DFT results

crystal & space group & case & expt. & functional & remark & result \\
\hline
Sn4As3Se & R-3m & - & - & DFT-r2SCAN & - & net magnetization 0.00 μB per atom \\
ZrTi3O8 & P2/c & - & - & DFT-HSE06 & - & calculated min. direct gap 4.09 eV; calculated band-gap energy (incl. SOC) 4.04 eV; density ρ 4.18 g/cc; energy relative to competing phases 25 meV/atom \\
CsAg2TaTe3Se & Ama2 & - & - & DFT-PBEsol & - & net magnetization 0.00 μB per atom \\
Cs2InGaTe4 & C2/c & temperature: 300 & - & Boltzmann equation in PET-MAD, on a structure that the potential relaxed and DFT didn't & - & direction-averaged lattice thermal conductivity at 300 K from the phonon BTE with a machine-learning interatomic potential 0.25 W/(m K); lattice thermal conductivity (LTC) along the highest-LTC direction, MLFF-based BTE, 300 K 0.29 W/(m K); min. principal κ_L (300 K, BTE, MLIP) 0.17 W/(m K); anisotropy factor κ_lat(max)/κ_lat(min) at T = 300 K from the BTE with MLIP force constants 1.71; direction-averaged LTC in the isotopically pure limit at 300 K (MLP-based phonon BTE) 0.25 W/(m K); mean relative phonon linewidth at 300 K (BTE, machine-learning potential) 5.64 % \\
Li5Ag2CuMg4Ge4Te16 & P2 & - & - & DFT-r2SCAN & - & E_f -0.58 eV/atom \\
Cs6Sn43H6 & R32 & - & - & DFT-r2SCAN & - & bulk modulus B_0 27 GPa \\
Ni6ZrO8 & Fm-3m & - & - & DFT-HSE06 & - & calculated E_gap 3.35 eV \\
KScS2 & R-3m & temperature: 300, grain: 20 & - & Boltzmann equation in r2SCAN+rVV10 & - & average lattice thermal conductivity at 300 K from the Boltzmann transport equation with r2SCAN 6.85 W/(m K); κ_lat along the lowest-conductivity axis (T = 300 K, BTE, r²SCAN) 4.82 W/(m K); max/min LTC anisotropy at 300 K (DFT-r2SCAN + BTE) 1.63; average relative linewidth ⟨Γ/ω⟩ at 300 K from the r2SCAN phonon Boltzmann equation 1.27 %; fraction of the phonon thermal conductivity carried by interband tunneling at 300 K (r2SCAN BTE) 1.95 %; mean phonon thermal conductivity κ_ph at 300 K and 20 nm grain size calculated using r2SCAN with van der Waals corrections 3.6 W/(m K) \\
Lu2TiS5 & C2/m & - & - & rev-vdW-DF2 & - & density ρ 5.08 g/cc \\
Y2InZrN2 & P63/mmc & spin-orbit: if heavy & - & linear response in r2SCAN & - & r2SCAN electron-phonon coupling constant λ including any spin-orbit correction 0.31 \\
LiGaGeO4 & R3 & - & LiGaGeO4 (R-3): volume 12.41 Å³/atom (diffraction) & DFT-HSE06 & - & V/N 12.5 Å3/atom \\
Au3Ge2Si3P6 & I-43m & - & - & DFT-HSE06 & - & calculated E_gap 0.73 eV \\
Ti4CN3 & Pm-3m & - & - & DFT-r2SCAN & - & V/N 9.6 Å3/atom \\
CaLuHf2N4 & Imma & - & - & DFT-r2SCAN & - & difference in %R between polarizations (λ = 633 nm) 3 points; average interband ε_2 from 800 to 2500 nm 0.9; average C_abs/V of a small sphere in water (λ = 700–1350 nm) 35.8 μm² per μm³; average C_abs/V of a small sphere in water (λ = 400–700 nm) 4.4 μm² per μm³ \\
LaZn2NbN4 & P3121 & - & - & DFT-r2SCAN & - & calculated E_gap 2.23 eV \\
PtSnS & Pca21 & temperature: 300 & - & Boltzmann equation in PET-MAD, on a structure that the potential relaxed and DFT didn't & - & direction-averaged lattice thermal conductivity at 300 K from the phonon BTE with a machine-learning interatomic potential 16.05 W/(m K); lattice thermal conductivity (LTC) along the highest-LTC direction, MLFF-based BTE, 300 K 17.16 W/(m K); min. principal κ_L (300 K, BTE, MLIP) 13.86 W/(m K); anisotropy factor κ_lat(max)/κ_lat(min) at T = 300 K from the BTE with MLIP force constants 1.24; direction-averaged LTC in the isotopically pure limit at 300 K (MLP-based phonon BTE) 16.73 W/(m K); mean relative phonon linewidth at 300 K (BTE, machine-learning potential) 0.30 % \\
Cs2Tl8Al10HfGe9O40 & P-4 & - & - & DFT-HSE06 & - & V/N 19.2 Å3/atom \\
IrSiTe3 & R-3 & - & - & Meep, on r2SCAN with the gap of HSE06 & - & extinction ratio of the wire-grid polariser at a wavelength of 365 nm 46.1 dB; transmittance of the wire-grid polariser at a wavelength of 365 nm 59 % \\
Co2Ti10N5TeI2 & P-4m2 & - & - & DFT-r2SCAN & - & E_f -1.23 eV/atom \\
W2Mn & I4/mmm & - & - & DFT-r2SCAN & - & V/N 14.9 Å3/atom \\
MgHgSi2As4 & I-4 & - & - & G0W0 from r2SCAN (with r2SCAN's spin-orbit coupling added) & - & calculated direct QP gap (G₀W₀+SOC) 1.53 eV; calculated minimum direct gap minus fundamental gap from G0W0 with spin-orbit coupling 0.00 eV \\
Zr7N6Cl2(0001) & P-3m1 & - & - & DFT-r2SCAN & - & E_surf 0.03 J m-2 \\
Be4GeTe5 & P3m1 & temperature: 300 & - & Boltzmann equation in r2SCAN+rVV10 & - & average lattice thermal conductivity at 300 K from the Boltzmann transport equation with r2SCAN 11.57 W/(m K); minimum over directions of the lattice thermal conductivity (LTC) at 300 K using r²SCAN with a dispersion correction 2.51 W/(m K); r2SCAN+rVV10 anisotropy ratio (max/min) of the lattice thermal conductivity at 300 K 6.4; fraction of the phonon thermal conductivity carried by interband tunneling at 300 K (r2SCAN BTE) 0.77 % \\
Y3Ta3OsIr4PtSb6 & Pmm2 & (001) surface & - & DFT-r2SCAN & may be polar & E_surf 1.21 J m-2 \\